Calculated properties

Q: What does PBE0 give for a neutral vacant oxygen site (VO) (4-fold site) in Zr3TiO8 (zirconium titanium oxide) in I-42m, no. 121 (24-atom simulation cell)?
A: The calculated maximum gap around the Fermi energy is 3.105 eV and the calculated occupied-unoccupied gap is 2.447 eV.

Task: estimate the GGA-PBEsol result for the (110) face of Ir-Pd compound IrPd in P4/mmm, no. 123 (thickness t = 7.8 Å) (remark: doubtful: it includes the strain energy of another functional's geometry).
Answer: E_surf 2.51 J/m^2

Q: What does GGA-PBEsol give for tetragonal LaVO4?
A: The formation energy is -3.04 eV atom⁻¹.

Task: estimate the r²SCAN result for a manganese atom occupying a nickel lattice site (MnNi) (site 3 of 3) in CuNiS2 (copper nickel sulfide) in P3m1, no. 156 (1 of 9 replaced) (remark: doubtful: it includes the strain energy of another functional's geometry).
Answer: substitution energy -0.96 eV

Q: What does PBE+D3(BJ) give for a free-standing 2D crystal of beta-InSe (layer count 2)?
A: The conduction band minimum below the vacuum level is 4.55 eV.
Experimentally, InSe (layered, R3m) has an electron affinity of 4.45 eV (few layers).

Q: What does mBJ give for a neutral vacant beryllium site (VBe) in Be4Se3S in P-43m, no. 215 (64-atom simulation cell)?
A: The total magnetization of the cell is 2 μ_B and the maximum spin magnetic moment on a single atom is 0.360 μ_B.

Q: What does PET-MAD-S 1.6 (machine-learned potential) give for zinc-blende SiGe in F-43m?
A: The formation energy is 0.01 eV atom⁻¹.

Task: estimate the SevenNet-l3i5 (machine-learned potential) result for a sulfur atom occupying a nitrogen lattice site (SN) in w-BN in P6_3mc, no. 186 (1 of 18 replaced).
Answer: substitution energy 4.03 eV

Q: What does GGA-PBE give for the (110) face of GeSiO4 in C222_1, no. 20 (thickness t = 15.2 Å)?
A: The IP is 8.24 eV.

Task: estimate the PET-OMat-S (machine-learned potential) result for the (11-20) surface of PbSnSTe in R3m (6.6 Å film).
Answer: E_surf 0.36 J/m^2

Q: What does DFT-LDA give for a sheet of Janus SnSSe in P3m1 (3 layers) (remark: doubtful)?
A: The conduction band minimum below the vacuum level is 5.32 eV.

Q: What does r²SCAN give for a neutral vacant potassium site (VK) in monoclinic KO3Cl in P2_1/m, no. 11 (supercell size: 40 atoms, reference: pure elements) (remark: doubtful: it includes the strain energy of another functional's geometry)?
A: The E_f is 5.97 eV.

Task: estimate the r²SCAN result for a neutral H interstitial in SiO2 in P1 (24-atom cell).
Answer: largest displacement of a host atom 0.006 Å

Task: estimate the PW91 result for a gallium atom occupying a cadmium lattice site (GaCd) (site 3 of 3) in Cd3ZnSeTe3 in R3m, no. 160 (1 of 12 replaced) (remark: doubtful: it includes the strain energy of another functional's geometry).
Answer: substitution energy 0.78 eV

Task: estimate the GGA-PBEsol result for the (001) face of Pt-Pb compound PtPb4 in Ccce, no. 68 (thickness t = 6.7 Å).
Answer: WF 3.81 eV

Q: What does DFT-LDA give for Pt2GeSi in Pmc21?
A: The calculated bandgap energy is 0.00 eV.

Q: What does GGA-PBEsol give for a neutral vacant beryllium site (VBe) in BeGeCTe in I2_12_12_1, no. 24 (32-atom supercell, +3% in-plane biaxial strain, (010)-oriented in the ordered crystal's frame)?
A: The average outward displacement of the defect's nearest neighbors is 0.226 Å and the largest displacement of a host atom is 0.246 Å.

Q: What does DFT-LDA give for the (11-20) face of ilmenite-type ZnGeO3 (thickness t = 5.0 Å)?
A: The IP is 7.38 eV.

Q: What does PET-MAD-S 1.6 (machine-learned potential) give for PtZnGa8 in C222?
A: The lowest q = 0 optical phonon frequency ν_opt (minus sign if imaginary) is 18.07 cm-1.

Task: estimate the GGA-PBE result for TaSiC2 in P3m1.
Answer: formation energy 0.00 eV atom⁻¹

Q: What does GGA-PBE give for a mercury atom occupying an indium lattice site (HgIn) in InGaN2 (indium gallium nitride) in P3m1, no. 156 (1 of 9 replaced)?
A: The lattice constant a is 3.389 Å, the lattice parameter c is 5.613 Å, the average distance from the dopant site to its 4 nearest neighbors is 2.259 Å and the volume change per atom is 0.408 %.

Task: estimate the GGA-PBEsol result for the (11-20) surface of wurtzite MgSe in P63mc (4.2 Å film).
Answer: calculated bandgap energy 3.10 eV
In experiments on bulk MgSe (zincblende, F-43m), the band gap is 4.0 eV.

Task: estimate the rev-vdW-DF2 result for a free-standing 2D crystal of Hf2ZrSSe5 in Cm, no. 8 (1 monolayer).
Answer: IP 5.81 eV

Task: estimate the GGA-PBE result for a neutral vacant hafnium site (VHf) in Co2HfSi2 (cobalt hafnium silicide) in I4/mmm, no. 139 (25-atom supercell, -1.5% in-plane biaxial strain, (001)-oriented in the ordered crystal's frame).
Answer: average outward displacement of the defect's nearest neighbors -0.003 Å and largest displacement of a host atom 0.082 Å